Formula & Space group & System & expt. & Theory & Remark & Result \\
\hline
Li$_{3}$SbNi$_{2}$O$_{6}$ & C2/m, no. 12 & neutral Li self-interstitial, supercell size: 36 atoms & - & GGA-PBEsol & - & net spin magnetisation per cell 11 μB; largest local magnetic moment (spin contribution) 1.500 μB \\
Ru2Rh2Co & Immm & - & - & mBEEF & - & net magnetic moment μ 0.36 μ_B/atom \\
InCd$_{2}$NaS$_{4}$ & I$\bar{4}$2m, no. 121 & - & - & r²SCAN+SOC & doubtful: it includes the strain energy of another functional's geometry & ΔH$_{f}$ -0.95 eV atom⁻¹ \\
In3GaAl2N6 & R3 & neutral Al-on-In antisite, 24-atom cell, from the pure elements & - & r²SCAN & - & E$_{form}$ -3.30 eV \\
AlIn$_{2}$AsSb$_{2}$ & Pm, no. 6 & neutral missing In atom (site 2 of 4), supercell size: 24 atoms & - & r²SCAN & - & calculated occupied-unoccupied gap 0.000 eV \\
PtNb$_{4}$Ta$_{5}$ & P4/mmm, no. 123 & (1 0 1) face, d$_{slab}$ = 9.6 Å & - & PET-OMat-S (machine-learned potential) & - & specific surface energy 2.42 J m⁻² \\
IrRuW$_{2}$ & C2/m, no. 12 & - & - & r²SCAN & - & calculated bandgap energy 0.00 eV \\
AlTa & P6$_{3}$/mmc, no. 194 & neutral Ta self-interstitial, 36-atom simulation cell, Ta-rich chemical potentials & - & PET-OMAD-S (machine-learned potential) & - & E$_{form}$ 3.83 eV \\
ordered Cs$_{1.5}$Rb$_{0.5}$CdPb & Pm, no. 6 & - & - & r²SCAN & - & enthalpy of mixing ΔH$_{mix}$ from the Cmcm end members Cs$_{2}$CdPb and Rb$_{2}$CdPb 2.179 meV/atom \\
RuB & - & (11-20) film, about 7 Å thick, with Os for the outermost Ru & - & rev-vdW-DF2 & - & vacuum work function 5.12 eV \\
double perovskite YBa$_{2}$SbO$_{6}$ & - & In incorporated on the Y sublattice, sublattice concentration 1/4 & - & GGA-PBEsol & - & substitution energy E$_{sub}$ 5.44 eV \\
Cu4TiTe4 & I-42m & - & - & GAM & - & V/N 26.4 Å³ per atom \\
Sr2Au3Ga6 & P31m & neutral Sr vacancy, 33-atom cell, from the pure elements & - & GGA-PBEsol & - & E$_{form}$ 3.16 eV \\
Pb4SnSe4Te & Cm & neutral Pb vacancy (site 4 of 4), 30-atom cell & undoped Pb4SnSe4Te (alloy, Fm-3m): band gap 0.14 eV (300 K, handbook value) & HSE06 & - & calculated largest energy gap near the Fermi level 0.845 eV; calculated occupied-unoccupied gap 0.000 eV \\
NaH$_{3}$ZnO$_{3}$ & P4$_{2}$bc, no. 106 & (1 0 0) face, d$_{slab}$ = 10.7 Å & - & HSEsol & - & ionization potential (IP) 6.57 eV \\
AgP$_{2}$BiS$_{6}$ & P$\bar{1}$, no. 2 & As incorporated on the S sublattice (site 2 of 6), sublattice concentration 1/24 & - & r²SCAN & - & net spin magnetisation per cell 1 μB; largest local magnetic moment (spin contribution) 0.299 μB \\